DFT results

At the rVV10 level, GaAlPSb [R3m] (remark: doubtful) shows a density of states within about 0.2 eV of the Fermi energy of 0.047 states/eV per atom. According to GGA-PBE, CaSnZr₂Se₆ [P4/mmm] (remark: without LO-TO splitting) has a highest-frequency Γ mode without LO–TO splitting of 253 cm-1. According to GGA-PBE, Cu₂HgSiS₄ [I4̄] has a density ρ of 5.056 g cm⁻³, a nearest-neighbor distance averaged over all atoms of 2.264 Å, a cell length a of 5.412 Å, a unit-cell parameter c of 10.85 Å and an average distance from the S site to its 4 nearest neighbors of 2.354 Å. In experiments on Cu2HgSiS4 (wurtz-stannite, Pmn21), the density is 5.218 g/cm³ (300 K, X-ray). At the SevenNet-l3i5 (machine-learned potential) level, CrVO₄ [Cmmm] (-3% uniaxial strain along [001]) shows a cell volume per atom of 10.1 A^3/atom. Experiment gives unstrained CrVO4 (Cmcm) a volume of 11.38 Å³/atom (diffraction). At the GGA-PBEsol level, ZrAlB₄ [Pmmm] shows a density of states within about 0.2 eV of the Fermi energy of 0.161 states/eV per atom. At the vdW-DF-cx level, PbZnTe₂ [R3̄m] shows a heat of formation of -0.26 eV per atom. At the DFT-LDA level, InGaSe₂ [P3m1] shows a calculated direct band gap of 0.315 eV. According to HSE06+SOC, 2H-AlN (at 3 GPa) has a calculated direct band gap of 5.518 eV. In the lab, AlN (wurtzite, P63mc) at ambient pressure shows a band gap of 6.2 eV (298 K). According to PET-OMat-S (machine-learned potential), MgAl₃B₈ [C2/m] has a cell volume per atom of 8.7 A^3/atom. At the GGA-PBEsol level, V₂Al₅ [P4/mbm] shows a cell length a of 8.952 Å, a unit-cell parameter c of 2.693 Å, a density ρ of 3.643 g cm⁻³, a nearest-neighbor distance averaged over all atoms of 2.662 Å, a distance from aluminum to the closest atom in its first coordination shell of 2.641 Å and a distance from aluminum to the furthest atom in its first coordination sphere of 2.925 Å. At the r²SCAN level, WReS₄ [Cm] (+3% biaxial strain in the (100) plane) (remark: doubtful: the average over energy may be far from the value at the Fermi level itself, and can even change the other way) shows a density of states within about 0.2 eV of the Fermi energy of 0.426 states/eV per atom. At the PET-OMat-S (machine-learned potential) level, InGa₅N₃Sb₃ [Cm] shows a lowest optical-branch frequency at the BZ center (negative for an imaginary mode) of 35.50 cm-1. According to PBE+D3(BJ), GaB₅N₄P₂ [Amm2] (at 1.5 GPa) has a cell length a of 6.458 Å, a length of lattice vector b of 2.818 Å, a unit-cell parameter c of 15.13 Å, a density ρ of 2.916 g cm⁻³, a nearest-neighbor distance averaged over all atoms of 1.558 Å and a distance from nitrogen to the closest atom in its first coordination shell of 1.382 Å. At the GGA-PBEsol level, YLuAl₂O₆ [P3̄m1] (at 10 GPa) shows a cell length a of 3.340 Å, a unit-cell parameter c of 11.22 Å, a density ρ of 6.338 g cm⁻³, a nearest-neighbor distance averaged over all atoms of 1.896 Å, a distance from oxygen to the closest atom in its first coordination shell of 1.789 Å and a distance from oxygen to the furthest atom in its first coordination sphere of 1.928 Å. At the MACE-MPA-0 (machine-learned potential) level, MgSc₂GeO₆ [P2₁/c] (at 10 GPa) shows a cell volume per atom of 9.8 A^3/atom. According to r2SCAN+D3(BJ), cubic CsGeI₃ [Pm3̄m] has a heat of formation of -1.14 eV per atom. According to PBE+D3(BJ), Ag₁₁CuSn₄ [Fmm2] has a density of states within about 0.4 eV of the Fermi energy of 0.253 states/eV per atom. According to revPBE, body-centered tetragonal ZnO (-0.5% biaxial strain in the (001) plane) has a calculated band gap Eg of 0.88 eV. Experiment gives unstrained ZnO (phase not stated) a band gap of 3.37 eV (intrinsic ZnO). At the GGA-PBEsol level, TiNbS₄ [Cmmm] shows a density ρ of 3.841 g cm⁻³, a nearest-neighbor distance averaged over all atoms of 2.378 Å, a cell length a of 8.311 Å, a length of lattice vector b of 8.429 Å, a unit-cell parameter c of 3.320 Å and an average distance from the S site to its 3 nearest neighbors of 2.413 Å. According to HSE06@PBE, a 2D sheet of GeSb₂Te₄ (-0.5% uniaxial strain in its plane, at right angles to a shortest lattice vector) (remark: doubtful) has an electron affinity (EA) of 4.00 eV. According to GGA-PBEsol, TaNiSi [F4̄3m] has a C44 of 80.96 GPa, a Voigt-Reuss-Hill Poisson ratio ν_VRH of 0.327, a polycrystalline longitudinal elastic wave velocity vl of 5.535 km s⁻¹, a vt (polycrystal) of 2.807 km s⁻¹ and a Debye temperature derived from elastic moduli of 382.2 K. According to PET-MAD-S 1.6 (machine-learned potential), Pb₂Pd₃As [R3̄m] has a lowest optical-branch frequency at the BZ center (negative for an imaginary mode) of 27.39 cm-1. According to Stillinger-Weber (force field), Cd6S3SeTe2 [P3m1] (+4.5% biaxial strain in the (0001) plane) has a cell volume per atom of 29.9 A^3/atom. According to GGA-PBE, YAlN₂ [P4/mmm] has a heat of formation of -1.00 eV per atom.